Computed values

Calculations on MnIrZn4 [C2/m] with GGA-PBEsol yield a bulk modulus of 153 GPa. With MACE-MPA-0 (machine-learned potential), we obtain for Zn$_4$CoIr$_7$ [C2, no. 5] a bulk modulus of 228 GPa. With GGA-PBEsol, we obtain for Sr$_2$AuAl [Amm2, no. 38] a bulk modulus of 34 GPa. With MACE-MPA-0 (machine-learned potential), we obtain for HfZr$_2$CrN$_4$ [C2, no. 5] a bulk modulus of 232 GPa. With GGA-PBEsol, we obtain for Hg$_3$BeSTe$_3$ [R3m, no. 160] a bulk modulus of 48 GPa. Calculations on Ti$_2$RuNi$_2$Al$_5$ [P4/mmm, no. 123] with PET-OMat-S (machine-learned potential) yield a bulk modulus of 136 GPa. Calculations on Co$_2$Ni [C2/m, no. 12] with EAM (force field) yield a bulk modulus of 179 GPa. Calculations on ordered In$_{0.5}$Al$_{0.5}$Te [R$\bar{3}$m, no. 166] with SevenNet-0 (machine-learned potential) yield a bulk modulus of 32 GPa. Calculations on CaYSe$_2$ [P6$_3$/mmc, no. 194] with SevenNet-l3i5 (machine-learned potential) yield a bulk modulus of 53 GPa. Calculations on Y2PdAu3Ga4 [P-4m2] with r²SCAN yield a bulk modulus of 112 GPa. Calculations on SiBi$_4$Se$_7$ [P$\bar{3}$m1, no. 164] with rVV10 yield a bulk modulus of 40 GPa. Calculations on La$_2$CoLiC [P4/mmm, no. 123] with MACE-MPA-0 (machine-learned potential) yield a bulk modulus of 70 GPa. With r²SCAN, we obtain for Cu$_2$HgSiSe$_4$ [I$\bar{4}$2m, no. 121] a bulk modulus of 67 GPa. With GGA-PBEsol, we obtain for Cu2MnSnS4 [Fmm2] a bulk modulus of 76 GPa. With GGA-PBEsol, we obtain for TaRuCoNi [Pmmm] a bulk modulus of 266 GPa. With SevenNet-l3i5 (machine-learned potential), we obtain for Sb$_6$TeO$_{12}$ [R$\bar{3}$, no. 148] a bulk modulus of 15 GPa. With SevenNet-l3i5 (machine-learned potential), we obtain for Fe$_7$Ge [Fm$\bar{3}$m, no. 225] a bulk modulus of 161 GPa. Calculations on Hf$_3$Zr$_3$GeSi$_2$ [P$\bar{6}$2m, no. 189] (using the Hf$_3$Ti$_3$GeSi$_2$ cell parameters) with r²SCAN yield a bulk modulus of 211 GPa. Calculations on TiPt7 [P-6m2] with PET-OMat-S (machine-learned potential) yield a bulk modulus of 235 GPa. With SevenNet-l3i5 (machine-learned potential), we obtain for Rh$_3$Ni$_3$Cu [Cm, no. 8] a bulk modulus of 207 GPa. With PET-OMat-S (machine-learned potential), we obtain for VCu$_3$ [P6$_3$/mmc, no. 194] (remark: not the ground state) a bulk modulus of 121 GPa. Measurements on GeSe (Pnma) at ambient pressure find a bulk modulus of 37.9 GPa. With rev-vdW-DF2, we obtain for cubic GeSe (pressure: 2 GPa) a bulk modulus of 68 GPa. With r²SCAN, we obtain for Zr$_6$FeSb$_2$ [P$\bar{6}$2m, no. 189] a bulk modulus of 121 GPa. With PET-OMat-S (machine-learned potential), we obtain for CoAu7 [I4/mmm] (remark: not the ground state) a bulk modulus of 134 GPa.